First-principles data

According to PBE+D3(BJ), Zn2AsBr (P2) (-1.6% biaxial strain in the (001) plane) has a unit-cell edge length a of 6.932 Å, a cell parameter along the b axis of 4.043 Å, a lattice constant c of 9.486 Å, a mass density of 5.351 g/cm3, an average nearest-neighbor distance of 2.413 Å and a shortest As nearest-neighbour distance of 2.367 Å.
According to r2SCAN meta-GGA, zirconium germanate (Pmn21, no. 31) (ε_biax = +3% in the (100) plane, all other strains zero) has an average nearest-neighbor distance of 1.981 Å, a shortest Zr nearest-neighbour distance of 2.058 Å and a longest Zr bond length in the first coordination shell of 2.233 Å.
According to PET-OMat-S (machine-learned potential), Ga1 In1 Te2 (I222, no. 23) (-1% uniaxial deformation along [100]) has a V/N of 31.2 Å3/atom.
According to DFT (PBEsol), Ag1 Au1 Bi2 Sn6 (P2, no. 3) has a V/N of 25.9 Å3/atom.
At the DFT (PBE) level, Hf1 O6 Zr2 (P-3m1, no. 164) (remark: doubtful: it includes the strain energy of another functional's geometry) shows an enthalpy of formation of -3.42 eV atom⁻¹.
According to r2SCAN meta-GGA, LaTi2BiO6 (R32) has a V/N of 12.2 Å3/atom.
At the PBE0 level, Ag1 Cr2 K3 O8 (P-3m1, no. 164) shows a calculated minimum direct energy gap of 4.364 eV.
According to r2SCAN meta-GGA, a sheet of AgBiPCl has a lowest q = 0 optical phonon frequency ν_opt (minus sign if imaginary) of 25.90 cm⁻¹.
According to DFT (PBEsol), Cs4TiSnCl12 (P4/mmm) has a mass density of 3.473 g/cm3, an average nearest-neighbor distance of 2.664 Å, a unit-cell edge length a of 7.248 Å, a lattice constant c of 10.22 Å and a mean Ti-site bond distance (CN = 6) of 2.343 Å.
At the DFT-LDA level, Mg1 O2 Pb1 (P4mm, no. 99) (remark: doubtful: it includes the strain energy of another functional's geometry) shows an enthalpy of formation of -1.85 eV atom⁻¹.
At the DFT (PBE) level, Cd6 S3 Se2 Te1 (P3m1, no. 156) (+0.75% (0001) biaxial strain) shows a strain energy Es of 0.655 meV atom⁻¹ and a mean in-plane stress σ∥ (positive = tensile) of 0.571 GPa.
According to DFT (PBE), Ge2 Ni3 Pt5 Si6 (Pm, no. 6) (+1.5% uniaxial deformation along [100]) has a near-Fermi-level density of states (DOS, window half-width ≈ 0.4 eV) of 0.308 states/eV per atom, a strain energy Es of 1.970 meV atom⁻¹ and an applied uniaxial stress (σ > 0 for tension) of 2.766 GPa.
At the DFT (PBE) level, As1 O6 Pb1 Sb1 (P312, no. 149) shows a calculated minimum direct energy gap of 2.411 eV.
According to DFT (PBE), hafnium silicate (F-43m, no. 216) (-2.4% (001) biaxial strain) (remark: without LO-TO splitting) has a highest optical phonon frequency at Γ of 1072 cm⁻¹. Experimentally, unstrained HfSiO4 (I41/amd) has a highest zone-centre phonon of 1018 cm⁻¹ (Raman spectroscopy).
At the DFT (PBE) level, GaAlN2 (Cm) (+1% biaxial strain in the (001) plane) shows a longest Ga bond length in the first coordination shell of 1.996 Å and an ε⊥ (normal to the (001) plane) of -0.700 %.
According to r2SCAN meta-GGA, Hf1 O8 Ti2 Zr1 (Cm, no. 8) (-1% uniaxial deformation along [010]) has a unit-cell edge length a of 12.76 Å, a cell parameter along the b axis of 3.831 Å, a lattice constant c of 6.789 Å, a mass density of 5.170 g/cm3, an average nearest-neighbor distance of 1.903 Å and a shortest Ti nearest-neighbour distance of 1.749 Å.
According to DFT-LDA, Hf1 Pd3 (R-3m, no. 166) has a near-Fermi-level density of states (DOS, window half-width ≈ 0.4 eV) of 0.211 states/eV per atom.
At the DFT (PBEsol) level, Ba1 O6 Pb1 Ti2 (P4mm, no. 99) (remark: doubtful) shows a me* of 0.65 mₑ.
According to DFT (PBE), Al7 Ga1 N8 (P3m1, no. 156) (P = 1.5 GPa) has a calculated VBM–CBM gap of 3.42 eV.
According to MACE-MPA-0 (machine-learned potential), Cd1 Mn1 Se2 (R-3m, no. 166) has an enthalpy of formation of -0.45 eV atom⁻¹.
At the PET-OMat-S (machine-learned potential) level, Ga2 Ir1 Pt1 Sc4 (R-3m, no. 166) (remark: without LO-TO splitting) shows a highest optical phonon frequency at Γ of 243 cm⁻¹.
At the DFT (PBEsol) level, Hf3ZrO8 (Amm2) (-1.6% uniaxial strain along [100]) (remark: doubtful) shows a me* of 0.83 mₑ.
According to PBEsol+D3, aluminum nitride (P63/mmc, no. 194) (-0.75% uniaxial deformation along [11-20]) has a V/N of 8.4 Å3/atom. In experiments on unstrained AlN (P63mc), the volume is 10.43 Å³/atom (diffraction).
At the DFT (PBE) level, manganese sulfide (Cmc21, no. 36) shows a unit-cell edge length a of 3.901 Å, a cell parameter along the b axis of 6.631 Å, a lattice constant c of 6.402 Å, a mass density of 3.489 g/cm3 and an average nearest-neighbor distance of 2.368 Å. In experiments on MnS (Fm-3m), the density is 3990 kg/m³ (298 K).